Simulation summary

Crystal, Symmetry, System, Method, Remark, Result, measured
CaNi2Zn3, P6/mmm, -, DFT (r2SCAN), -, volume 15.4 Å³/atom, -
Na₃Li₃BeS₄, P6₃mc, -, DFT (r2SCAN), -, volume 17.2 Å³/atom, -
HfTa, Cmmm, -, DFT (r2SCAN), -, shear modulus 35 GPa; Young's modulus 96 GPa, -
Ba2LaTaO6, P21/c, -, hybrid DFT (HSE06), -, calculated least direct gap 5.20 eV, -
Pt₄Cu₅, I4/mmm, -, DFT (r2SCAN), -, bulk modulus 206 GPa, -
FeRuPtGe, Pmn21, -, DFT (r2SCAN), -, volume 13.9 Å³/atom, -
CoIr₂, Immm, -, DFT (r2SCAN), the magnetic order is undecided, largest atomic moment 1.77 μB; magnetisation 0.48 T; size of the spin polarisation at Fermi level 1 %; lead of parallel spins over the best other order 0.0 meV per magnetic atom, -
Sn7Nb4O24, P2/m, (10-1) surface, DFT (r2SCAN), -, surface energy 1.48 J/m2, -
Ca₂PbO₄, Pbam, -, hybrid DFT (HSE06), -, calculated band gap 2.75 eV, "band gap 2.94 eV (orthorhombic, powder)"
AlV₄SiO₈, F-43m, -, DFT (r2SCAN), -, density 4.62 g/cm³; energy above competing phases -4 meV/atom; cohesive energy 6.28 eV/atom; states at Fermi level 0.12 per eV per atom, -
CoNiSi2, P21/m, -, DFT-PBEsol, -, formation energy -0.62 eV/atom, -
BaTh2N3F, Pnma, -, r2SCAN+rVV10, -, formation energy -2.15 eV/atom, -
LiSn₂As₃, Cmc2₁, -, DFT (r2SCAN), -, density 4.78 g/cm³; energy above competing phases 105 meV/atom; cohesive energy 2.95 eV/atom; states at Fermi level 0.03 per eV per atom, -
HfSb2, P4/nmm, (101) surface, r2SCAN+rVV10, -, surface energy 0.89 J/m2, -
ZrO2, I41/amd, -, "a learned potential, on a structure that the potential relaxed and DFT didn't", -, "volume by a learned potential, on a structure that it relaxed and DFT didn't 14.17 Å³ per atom; formation energy by a learned potential, on a structure that it relaxed and DFT didn't -3.742 eV per atom; energy above rivals by a learned potential, on a structure that it relaxed and DFT didn't 66 meV per atom", "ZrO2 (P21/c): volume 11.73 Å³/atom (298 K, diffraction); ZrO2 (monoclinic, P21/c): formation enthalpy -261.5 kcal/mol, or -3.78 eV/atom (298 K)"
Ba₅Bi₂Te₂, P2₁/c, -, r2SCAN+rVV10, -, volume 42.7 Å³/atom, -